First-principles data

At the PET-MAD-S 1.6 (machine-learned potential) level, LiCaAlP2 (Pmmm) (-0.75% biaxial strain in the (001) plane) shows an E_strain of 0.494 meV atom⁻¹ and an average in-plane stress (tensile positive) of -0.445 GPa.

At the revPBE+D3(BJ) level, SnGeSi2O8 (Pm) shows a calculated minimum vertical band gap of 2.057 eV.

At the PET-OMAD-S (machine-learned potential) level, KNO3 phase IV (Pnma) shows an average volume per atom of 16 Å3/atom. Experiment gives it a volume of 15.96 Å³/atom (298 K, diffraction).

At the SevenNet-0 (machine-learned potential) level, orthorhombic TiTaNbN3 (Imm2) (+3.6% (010) biaxial strain) shows an E_strain of 39.80 meV atom⁻¹ and an average in-plane stress (tensile positive) of 14.43 GPa.

At the r2SCAN level, orthorhombic CsCu2Cl3 (Cmcm) (-0.8% (001) biaxial strain) shows an average volume per atom of 26 Å3/atom. As measured, unstrained CsCu2Cl3 (Cmcm) has a volume of 26.35 Å³/atom (diffraction).

According to PBE, orthorhombic Fe14CoNi (Cmmm) (under biaxial strain of -1.5% in the (001) plane, other dimensions fixed) has an average nearest-neighbor distance ⟨dNN⟩ of 2.428 Å, a minimum first-shell distance around Co of 2.428 Å and a longest Co–neighbour distance in the first coordination sphere of 2.438 Å.

According to SevenNet-0 (machine-learned potential), cubic antiperovskite Li3OCl (remark: without LO-TO splitting) has a highest phonon wavenumber at q = 0 (without LO–TO splitting) of 529 cm^-1.

At the PET-OMAD-S (machine-learned potential) level, monoclinic BiSbTe3 (C2) shows an average volume per atom of 32 Å3/atom.

At the PBE level, orthorhombic Fe3Ni3Si2 (Pmmm) (+2% (100) biaxial strain) shows an a of 3.337 Å, a length of lattice vector b of 3.712 Å, a c of 7.255 Å, a density of 7.385 g/cm³, an average nearest-neighbor distance ⟨dNN⟩ of 2.456 Å and a minimum first-shell distance around Fe of 2.448 Å.

According to PBEsol, cubic PbHfO3 has a calculated energy gap of 2.4 eV. In the lab, PbHfO3 (perovskite, Pbam) shows a band gap of 3.4 eV (optical measurement).

At the PBE level, rhombohedral MgZrO3 (R3c) shows an average volume per atom of 12 Å3/atom.

At the PBEsol level, orthorhombic NaLaZr2O6 (Imm2) shows a total-energy difference E − E_Amm2 of -22.08 meV atom⁻¹.

According to PET-OMat-S (machine-learned potential), HfSnO4 (I41/amd) has an average volume per atom of 13 Å3/atom.

According to HSE06@PBE, rhombohedral InGaAl2O6 (R3) (under biaxial strain of +1.6% in the (0001) plane, other dimensions fixed) has a calculated energy gap of 4.2 eV.

At the PET-OMat-S (machine-learned potential) level, β-PtO2 (Pnnm) (+2.4% biaxial strain in the (001) plane, other dimensions held) (remark: without LO-TO splitting) shows a highest phonon wavenumber at q = 0 (without LO–TO splitting) of 617 cm^-1. In experiments on unstrained PtO2 (α, P-3m1), the highest zone-centre phonon is 560 cm⁻¹ (Eg, highest of Raman-active modes only, Raman scattering).

At the PBEsol level, trigonal K2GeF6 (uniaxial [0001] strain of +1.5%, laterally clamped) (remark: without LO-TO splitting) shows a highest phonon wavenumber at q = 0 (without LO–TO splitting) of 580 cm^-1. Experimentally, unstrained K2GeF6 (P-3m1) has a highest zone-centre phonon of 630 cm⁻¹ (powder, Raman).

At the HSE06@PBE level, corundum-type Ga2O3 shows a calculated minimum vertical band gap of 4.148 eV. When Ga2O3 (R-3c) is measured, the smallest direct gap is 5.3 eV (α (corundum)).

According to HSE06, hexagonal Zr3Si3N8 (P-6) has a calculated energy gap of 3.3 eV.

According to PBE, PbS2O5 (P21/c) (+3% biaxial strain in the (001) plane) has a hole effective mass (harmonic mean over directions) of 1.721 m_e.

At the PW91 level, tetragonal Ga4NP2Sb (P-4m2) shows a DOS within ~0.2 eV of EF of 0.087 states/eV per atom.

At the PBE0 level, zinc blende InP (F-43m) (uniaxial [001] strain of +2.4%, laterally clamped) shows a calculated minimum vertical band gap of 1.806 eV. When unstrained InP (zincblende, F-43m) is measured, the band gap is 1.34 eV (300 K, direct).

At the r2SCAN level, cubic perovskite KCdF3 shows a conduction-band effective mass of 0.47 m_e.

At the PBEsol level, orthorhombic KSrVO4 (Pnma) (+3% (100) biaxial strain) shows a calculated minimum vertical band gap of 3.761 eV.

According to PBEsol, YSc2AlN4 (Cm) (+1.5% biaxial strain in the (100) plane) has an E_strain of 6.409 meV atom⁻¹ and an average in-plane stress (tensile positive) of 6.035 GPa.